Cs5Cd2Tl10 (space group C2/m) / r²SCAN / total magnetic moment per atom 0.00 μB per atom
KScO2 (space group Pna2_1) / r²SCAN / volume 18.1 Å³/atom
SrCeO3 (strontium cerate) (space group Pnma) / r²SCAN / crystal density 5.74 g/cc / energy above the convex hull of competing phases 21 meV atom⁻¹ / E_coh per atom 6.29 eV per atom [lab value: density = 5.854 g/cm³ (perovskite, from unit-cell volume)]
Na2PdO2 (space group Immm) / HSE / computed direct band gap 3.76 eV
Ta2MoRe (space group Fm-3m) / r²SCAN / G 123 GPa / Young modulus 321 GPa
HfZrSe4 (space group P2/m) / r²SCAN+rVV10 / volume 25.4 Å³/atom
Sr2TlBi5 (space group I4/mmm) / r²SCAN / ΔE_f -0.48 eV per atom
RbPaF6 (space group Cmme) / r²SCAN / volume 18.0 Å³/atom [lab value: volume = 17.73 Å³/atom (diffraction)]
Sr2Mn2FeCuP4 (space group Pccm) / r²SCAN / volume 18.9 Å³/atom
NaBe(SO4)(OH) (space group P2_1/c) / r²SCAN / ε_∞ (r2SCAN) 2.23
CuBr2 (copper(II) bromide) (space group C2/c) / rev-vdW-DF2 / volume 28.8 Å³/atom [lab value: CuBr2 (C2/m): volume = 25.58 Å³/atom (293 K, diffraction)]
MnAlSi (space group P4/nmm) / r²SCAN / crystal density 5.11 g/cc / energy above the convex hull of competing phases -53 meV atom⁻¹ / E_coh per atom 4.15 eV per atom